Compound	Symmetry	System	Method	Remark	Result	experiment
C₁₂H₁₂Br₂Cl₂CuN₂	P1̄	(001)-plane biaxial strain: +3%	BEEF-vdW	-	max. atomic spin moment m_s 0.458 μB	-
Nb₂MnTe₄	C2/m	spin spiral, turn angle 120°	GGA-PBEsol	-	max. atomic spin moment m_s 3.659 μB; ΔE vs. the calculation with initially parallel spins -12.12 meV per Mn atom; electronic DOS in a window of about ±0.4 eV centered on the Fermi energy 0.557 states/eV per atom	-
Tl₂RhF₆	Fm3̄m	under uniaxial strain of -3% in the [110] direction	r²SCAN	-	max. atomic spin moment m_s 0.615 μB; E_strained − E_unstrained -7.905 meV atom⁻¹; uniaxial stress σ (positive in tension) -0.363 GPa	-
Ca₂MnI₆	P3̄1m	at p = 0.5 GPa	rMGGAC	-	max. atomic spin moment m_s 4.552 μB	-
Zn₇CuO₈	P4/mmm	-	HISS	-	max. atomic spin moment m_s 0.814 μB	-
Ti₂CoN₂	I4/mmm	-	HSE	doubtful	max. atomic spin moment m_s 1.123 μB	-
VInF₃	Pm3̄m	-	TASK	-	max. atomic spin moment m_s 2.778 μB	-
ZrVF₆	I4/mmm	-	r²SCAN	-	max. atomic spin moment m_s 2.650 μB	-
BaCrS₂	P4/nmm	udud magnetic order	AM05	-	max. atomic spin moment m_s 3.057 μB; energy relative to the ferromagnetically initialized state -9.702 meV per Cr atom	-
chromium(III) oxide chloride (CrOCl)	-	two-dimensional (2D) nanosheet, +0.5% in-plane uniaxial strain perpendicular to the shortest lattice vector	PBEsol+U	-	max. atomic spin moment m_s 3.057 μB; E_strained − E_unstrained 0.242 meV atom⁻¹; uniaxial membrane stress (negative in compression) 0.896 N/m	-
Y₅Rh₂O₁₂	C2/m	at p = 16 GPa	GGA-PBEsol	doubtful: the smearing may have much effect on the result	max. atomic spin moment m_s 0.486 μB	-
MgVO₃	R3̄	antiferromagnetic order between adjacent (101̄0) planes	LDA	-	max. atomic spin moment m_s 0.673 μB	-
Ti2Si2O7	C2/m	on the lattice of Sc2Si2O7	r²SCAN	-	max. atomic spin moment m_s 0.746 μB	-
Fe₃Pd₄Si	I4/mmm	-	r²SCAN	not the ground state	max. atomic spin moment m_s 3.297 μB	-
H₂MnO₂	C2/m	(001)-plane biaxial strain: -1%	vdW-DF-C09	-	max. atomic spin moment m_s 4.466 μB; E_strained − E_unstrained 1.006 meV atom⁻¹; half-trace of the in-plane stress tensor (compression negative) -1.696 GPa	unstrained H2MnO2 (trigonal, P-3m1): ordered moment = 4.9 μB (for Mn, 4.2 K)
MnAlSn	P4/nmm	up-up-down-down spin configuration	GAM	-	max. atomic spin moment m_s 3.247 μB	-
Mn₂NiZnC	P4/mmm	spin spiral, turn angle 120°	AM05	-	max. atomic spin moment m_s 1.689 μB	-
vanadium(III) iodide (VI₃)	C2/m	-	HSE06+D3(BJ)	-	max. atomic spin moment m_s 2.058 μB	-
NiFe₂TiO₆	R3	-	HSE	-	max. atomic spin moment m_s 4.116 μB	-
V₃CoGaTe₈	R3m	-	HSE	doubtful: the cell's symmetry or starting geometry may have kept it from a lower structure	max. atomic spin moment m_s 1.950 μB	-
Cs₂FeBrF₆	I4/mmm	uniaxial [110] strain of +2.4%, laterally clamped	HSE12	-	max. atomic spin moment m_s 4.364 μB	-
La₄CoNi₃O₁₀	P1̄	-	r²SCAN	-	max. atomic spin moment m_s 1.598 μB	-
Ba2UMnS6	Fm-3m	+1.5% uniaxial strain along [110]	r²SCAN	-	max. atomic spin moment m_s 4.171 μB; E_strained − E_unstrained 1.211 meV atom⁻¹; uniaxial stress σ (positive in tension) 1.048 GPa	-
U₄Te₃O₄	I4/mmm	uniaxial [001] strain of +4.5%, laterally clamped	r²SCAN	-	max. atomic spin moment m_s 2.541 μB	-
UO₂Br	Cmcm	under uniaxial strain of +2.4% in the [100] direction	B3PW91	-	max. atomic spin moment m_s 1.078 μB	-
NiCl3	R-3	-	LDA+U	-	max. atomic spin moment m_s 1.194 μB	-
NaYV₃O₈	P3m1	-	r²SCAN	-	max. atomic spin moment m_s 1.030 μB	-
CuMnO2	P-1	-1% biaxial strain in the (001) plane	GGA-PBEsol	-	max. atomic spin moment m_s 3.454 μB; E_strained − E_unstrained 1.495 meV atom⁻¹; half-trace of the in-plane stress tensor (compression negative) -1.865 GPa	unstrained CuMnO2 (triclinic low-temperature crednerite (C-1 setting), P-1): ordered moment = 3.03 μB (for Mn, 4 K, neutron powder diffraction)
AcFeO6I	P312	-	PBEsol+SOC	-	max. atomic spin moment m_s 0.001 μB	-
TaMnRhPt	Pmmm	up-up-down spin configuration	rMS-RPBEl	-	max. atomic spin moment m_s 2.922 μB	-
BaMoPO₆	P312	-	PBEsol+SOC	-	max. atomic spin moment m_s 0.778 μB; highest atom-resolved orbital moment m_L in absolute value 0.004 μB	-
CoRuCu₁₀	Pm	-	GGA-PBEsol	doubtful	max. atomic spin moment m_s 1.283 μB	-